DFT results

DFT (LDA) run on osbornite (TiN), biaxially strained by +1.5% in the (001) plane finished: V/N = 9.3 A^3/atom; vs observed: unstrained TiN (Fm-3m): volume = 9.51 Å³/atom (diffraction)
DFT (PBE) run on ordered SnS0.2Se0.2Te0.6 (I4mm) finished: V/N = 30.8 A^3/atom